monoclinic ZnCoTe₂O₆ (P2₁/c, No. 14); MACE-MPA-0 (machine-learned potential); Hill shear modulus: 38.68 GPa; Young's modulus E in the Hill approximation: 102.2 GPa; maximum zone-centre phonon frequency ω_max of the modelled cell: 650.6 cm^-1; enthalpy of mixing ΔH_mix from the Pnma end members CoTeO₃ and ZnTeO₃: 5.355 meV atom⁻¹; Poisson's ratio (Hill): 0.322; polycrystalline longitudinal elastic wave velocity vl: 4.854 km s⁻¹
Ni3In (Pm-3m), (311) surface, 6.7 Å film; DFT-HSE06; calculated Eg: 0.00 eV [expt.: bulk Ni3In (P63/mmc): band gap 0 eV (a metal, no gap)]
trigonal CaMgPt₂Al₂ (P-3m1, No. 164); DFT-PBEsol; B0: 79 GPa
tetragonal Cu₆InO₈ (I4/mmm, No. 139), substitutional phosphorus impurity at the oxygen site (PO), 1/16 substitution; DFT (LDA); near-Fermi-level density of states (DOS, window half-width ≈ 0.4 eV): 0.411 states/eV per atom
orthorhombic Mo₂Rh₄CoNi (Ima2, No. 46); DFT-HSE06; net spin moment: 0.31 Bohr magnetons per atom
delafossite CuGaO2 (R-3m); DFT-PBEsol; calculated largest eigenvalue gap in the neighborhood of the Fermi level: 0.930 eV; calculated E_gap (HOMO-LUMO): 0.930 eV [expt.: band gap 2.55 eV (powder, optical absorption)]
tetragonal RbK₄CuO₂Se (P4/mmm, No. 123), substitutional cesium impurity at the rubidium site (CsRb), 1/4 substitution; DD-r²SCANH (remark: doubtful); calculated largest eigenvalue gap in the neighborhood of the Fermi level: 3.923 eV
(010)-oriented double perovskite Sr₂ScNbO₆ surface (P2₁/c, No. 14), film 5.7 angstroms in thickness; optPBE-vdW; CBM depth below vacuum: 2.22 eV
(010)-oriented monoclinic PdNi₃ surface (C2/m, No. 12), film 5.2 angstroms in thickness; DFT-HSE06 (remark: doubtful: the cells may be in different spin or electronic states, so their differences needn't come from the stated change); near-Fermi-level density of states (DOS, window half-width ≈ 0.2 eV): 0.253 states/eV per atom; spin polarization near the Fermi level: 5.38 %; largest local magnetic moment (spin contribution): 1.299 Bohr magnetons
hexagonal Ti₄AuInN₂ (P-6m2, No. 187), substitutional tin impurity at the indium site (SnIn), 1/4 substitution; DFT-PBEsol; near-Fermi-level density of states (DOS, window half-width ≈ 0.4 eV): 0.533 states/eV per atom
Mg5In2Ga (I4/mmm), (100) surface, 11.1 Å film; r²SCAN+SOC; calculated Eg: 0.00 eV
In₃GaTe₂Se₂, isolated sheet; DFT-r2SCAN; heat of formation: -0.53 eV atom⁻¹